{"compound": "Ni4Ge", "space_group": "P-1", "method": "DFT (PBEsol)", "mean atomic volume [Å³/atom]": 10.9}
{"compound": "platinous sulfide", "space_group": "P42/mmc, no. 131", "system": "(001) biaxial strain, ε = +1.5%", "experimental value": "unstrained PtS (P42/mmc): volume = 18.36 Å³/atom (diffraction)", "method": "r2SCAN meta-GGA", "mean atomic volume [Å³/atom]": 19.0}
{"compound": "LiICl2", "space_group": "P63/mmc, no. 194", "method": "HSE06 hybrid DFT", "mean atomic volume [Å³/atom]": 27.6}
{"compound": "SnGeTe3", "space_group": "P-31m, no. 162", "system": "(0001) biaxial strain, ε = -3%", "method": "r2SCAN+rVV10", "mean atomic volume [Å³/atom]": 30.9}
{"compound": "C8H26Al2N4", "space_group": "P-1, no. 2", "system": "at p = 3 GPa", "method": "MACE-MPA-0+D3(BJ) (machine-learned potential)", "mean atomic volume [Å³/atom]": 7.9}
{"compound": "TaTi2", "space_group": "Cmmm", "method": "r2SCAN meta-GGA", "mean atomic volume [Å³/atom]": 17.4}
{"compound": "P2SSe2", "space_group": "C2/m, no. 12", "system": "at p = 0.5 GPa", "method": "r2SCAN+rVV10", "mean atomic volume [Å³/atom]": 21.6}
{"compound": "Ni5ZnAl2", "space_group": "Cmmm, no. 65", "method": "DFT (PBEsol)", "mean atomic volume [Å³/atom]": 11.2}
{"compound": "Y2Ni4InSi3", "space_group": "P-4m2, no. 115", "method": "r2SCAN meta-GGA", "mean atomic volume [Å³/atom]": 15.7}
{"compound": "Ti2FePt9", "space_group": "P4/mmm", "method": "EAM (force field)", "remark": "not the ground state", "mean atomic volume [Å³/atom]": 14.9}
{"compound": "Au3VSSe3", "space_group": "R3m", "method": "HSE06 hybrid DFT", "mean atomic volume [Å³/atom]": 27.1}
{"compound": "CdPt4Zn3", "space_group": "I4/mmm", "method": "r2SCAN meta-GGA", "mean atomic volume [Å³/atom]": 15.0}
{"compound": "Au2SiSe2S", "space_group": "Cmc21, no. 36", "method": "r2SCAN meta-GGA", "mean atomic volume [Å³/atom]": 26.3}
{"compound": "VPtGa", "space_group": "P63/mmc, no. 194", "method": "PET-OMat-S (machine-learned potential)", "remark": "not the ground state", "mean atomic volume [Å³/atom]": 14.8}
{"compound": "Cs3CuGe4", "space_group": "Pmmn, no. 59", "method": "MACE-MPA-0 (machine-learned potential)", "mean atomic volume [Å³/atom]": 36.5}
{"compound": "Ag2Zn3Tl3", "space_group": "R32", "method": "PET-OMat-S (machine-learned potential)", "mean atomic volume [Å³/atom]": 22.1}
{"compound": "Co5Ni3", "space_group": "Cmmm, no. 65", "system": "+1.5% uniaxial strain parallel to [100]", "method": "DFT (PBEsol)", "mean atomic volume [Å³/atom]": 10.4}
{"compound": "Mo3Te4", "space_group": "R-3", "system": "+1% uniaxial strain along [0001]", "experimental value": "unstrained Mo3Te4 (R-3): volume = 24.94 Å³/atom (293 K, diffraction)", "method": "r2SCAN meta-GGA", "mean atomic volume [Å³/atom]": 26.6}
{"compound": "rhombohedral silver bismuth diselenide", "space_group": "R-3m, no. 166", "system": "at p = 6 GPa", "experimental value": "AgBiSe2 (R-3m) at ambient pressure: volume = 24.77 Å³/atom (diffraction)", "method": "MACE-MPA-0 (machine-learned potential)", "mean atomic volume [Å³/atom]": 23.2}
{"compound": "PtRu8", "space_group": "I4/mmm", "method": "r2SCAN meta-GGA", "mean atomic volume [Å³/atom]": 13.8}
{"compound": "Pd4AgCuAl2", "space_group": "R-3m, no. 166", "method": "DFT (PBEsol)", "mean atomic volume [Å³/atom]": 14.1}
{"compound": "C16H24Cl2N2O4", "space_group": "P-1", "system": "-2% biaxial strain in the (001) plane", "experimental value": "unstrained C16H24Cl2N2O4 (P-1): volume = 8.71 Å³/atom (100 K, diffraction)", "method": "PET-OMAD-S+D3(BJ) (machine-learned potential)", "mean atomic volume [Å³/atom]": 8.2}
{"compound": "Ni7AlGe2", "space_group": "I4/mmm, no. 139", "method": "PET-OMat-S (machine-learned potential)", "mean atomic volume [Å³/atom]": 12.6}
{"compound": "MnNi2Co", "space_group": "I4/mmm", "method": "SevenNet-l3i5 (machine-learned potential)", "mean atomic volume [Å³/atom]": 11.2}
{"compound": "BaSrScTiO6", "space_group": "F-43m, no. 216", "method": "r2SCAN+rVV10", "mean atomic volume [Å³/atom]": 13.1}
{"compound": "TiCu3", "space_group": "Pm-3m", "method": "DFT (PBEsol)", "mean atomic volume [Å³/atom]": 12.8}
{"compound": "Cd2FeHgTe4", "space_group": "Pmm2, no. 25", "method": "MACE-MPA-0 (machine-learned potential)", "mean atomic volume [Å³/atom]": 34.5}
{"compound": "NbSn", "space_group": "I4/mmm, no. 139", "system": "+1.6% uniaxial strain parallel to [001]", "method": "DFT (PBEsol)", "mean atomic volume [Å³/atom]": 22.2}
{"compound": "PbSnBeSe3", "space_group": "I4mm, no. 107", "method": "PET-OMAD-S (machine-learned potential)", "mean atomic volume [Å³/atom]": 23.8}
{"compound": "BaSrPCl", "space_group": "R3m, no. 160", "method": "DFT (PBEsol)", "mean atomic volume [Å³/atom]": 31.4}
{"compound": "Cd4MnSe4Te", "space_group": "I-4, no. 82", "method": "r2SCAN+rVV10", "mean atomic volume [Å³/atom]": 28.7}
{"compound": "Zr2TlN MAX phase", "method": "DFT (PBEsol)", "mean atomic volume [Å³/atom]": 17.2}